Task: estimate the LMBJ result for zincblende MgTe (-3% (111) biaxial strain, out-of-plane dimension fixed).
Answer: calculated min. direct gap 3.620 eV
Experimentally, unstrained MgTe (zincblende, F-43m) has a band gap of 3.4 eV (direct, low temperature).

Q: What does DD-RSH-CAM give for SnSe₂ (#122) ([110] axis strained uniaxially by -4.5%)?
A: The calculated min. direct gap is 2.601 eV.
In the lab, unstrained SnSe2 (P-3m1) shows a smallest direct gap of 1.62 eV (optical measurement).